ZrGeO4 [I41/a], +3% biaxial strain in the (001) plane / DFT-PBEsol / calculated band gap E_g 3.43 eV
CsCl-type RuAl, under uniaxial strain of -1.5% in the [111] direction / DFT-HSE06 / calculated band gap E_g 0.00 eV; vs measured: unstrained RuAl (Pm-3m): band gap 0 eV (metallic, no gap)
InBSb2 [P-4m2], +1.6% uniaxial strain along [001], other dimensions held / DFT-r2SCAN / calculated band gap E_g 0.00 eV
Rh1 Ta2 V1 [P4/mmm] / HSE12 / calculated band gap E_g 0.00 eV
Ag4 K1 Nb2 S8 Tl1 [Pm] / DFT-HSE06 / calculated band gap E_g 2.71 eV
orthorhombic BaSi2, -3% [010] uniaxial strain, lateral dimensions fixed / DFT-HSE06 / calculated band gap E_g 1.31 eV; vs measured: unstrained BaSi2 (orthorhombic, BaSi2 type, Pnma): band gap 1.3 eV (300 K, indirect; one of two listed values)
ZnSe [R3m] / EV93 / calculated band gap E_g 2.01 eV; vs measured: ZnSe (cubic, F-43m): band gap 2.67 eV (300 K)
K1 La1 O6 Zr2 [P4/mmm] / DFT-r2SCAN / calculated band gap E_g 3.59 eV
Mg2 Pd3 Sc1 [P4/mmm] / HSE12 / calculated band gap E_g 0.00 eV
Nb1 O4 Sc1 [C2/c], lattice parameters set to LuNbO4 values / DFT-PBEsol / calculated band gap E_g 3.30 eV; vs measured: unstrained Nb1 O4 Sc1 (monoclinic wolframite-type, P2/c): band gap 4.8 eV (powder, UV-vis diffuse reflectance)
BaPdO3 [P63mc], +1.2% uniaxial strain along [11-20] / DFT-r2SCAN / calculated band gap E_g 1.94 eV
C3 Ta1 Zr2 [P-3m1] / rev-vdW-DF2 / calculated band gap E_g 0.00 eV
Ca1 Mg2 N1 Sb1 [P4/mmm] / DFT (LDA) / calculated band gap E_g 0.00 eV
Au1 Co2 Sn2 [P3m1], under 3 GPa pressure / DFT-PBEsol / calculated band gap E_g 0.00 eV
Ga1 Sb1 Te3 [P2_1/m] / DFT-HSE06 / calculated band gap E_g 0.29 eV
Au2 Cu1 In1 Sb2 [R3m] / DFT-HSE06 / calculated band gap E_g 0.00 eV
Cd2 Mg1 Te4 Zn1 [Cm], -3% biaxial strain parallel to (010) / DD-r²SCANH / calculated band gap E_g 2.23 eV
Ca2 Co3 Fe1 P2 Si2 [C2], -1.2% biaxial strain parallel to (001) / DFT-HSE06 / calculated band gap E_g 0.00 eV
Ca3 S4 Sr1 [P4/mmm] / DD-RSH-CAM / calculated band gap E_g 4.06 eV
monoclinic WO3 [P2_1/c], under uniaxial strain of -2% in the [100] direction / DFT-HSE06 (remark: doubtful: the cell isn't fully relaxed) / calculated band gap E_g 2.99 eV; vs measured: unstrained WO3 (monoclinic, P21/c): band gap 2.8 eV
GeZr2O6 [Cm] / DFT-r2SCAN / calculated band gap E_g 3.21 eV
Bi1 O6 Ra2 Y1 [C2/m] / DFT-HSE06 / calculated band gap E_g 3.62 eV
Cu1 Mo2 Ru1 [Cmmm], lattice parameters set to Ta2RuCu values / DFT-HSE06 / calculated band gap E_g 0.00 eV
Co1 P1 Ta2 [Amm2] / HISS / calculated band gap E_g 0.00 eV